Ba2SeH2 (space group I4/mmm) (-0.5% biaxial strain in the (100) plane) was studied in PBEsol, where its ΔE vs. the undeformed cell equals 0.306 meV/atom and its direction-averaged in-plane stress σ_ip (positive for tension) equals -0.425 GPa.

Within HSE06, CaYPd4In2 (space group P-6m2) is found to have a computed bandgap of 0.00 eV.

SrPbZnO2ICl (space group Cm) was studied in PBEsol, where its volume equals 22.7 A^3/atom.

Within HSE06, Sc2In2AlN5 (space group R-3m) (remark: without LO-TO splitting) is found to have a maximum zone-center phonon frequency (no LO-TO splitting) of 700 cm⁻¹.

MgS2 (space group Pnnm) was studied in HSE06, where its computed bandgap equals 3.13 eV.

skippenite (Bi2Se2Te) (+0.75% biaxial strain in the (0001) plane) was studied in HSE06+D3(BJ), where its computed direct gap E_g,dir equals 1.014 eV, its ΔE vs. the undeformed cell equals 0.860 meV/atom and its direction-averaged in-plane stress σ_ip (positive for tension) equals 0.631 GPa. When unstrained Bi2Se2Te (alloy, R-3m) is measured, the band gap is 0.25 eV (ARPES at 10-80 K).

MnIn (space group P6/mmm) (-2% uniaxial strain along [11-20]) was studied in LDA, where its computed bandgap equals 0.00 eV.

Within AM05, CaLaCoCu (space group Amm2) is found to have a formation energy from the elements of 0.01 eV per atom.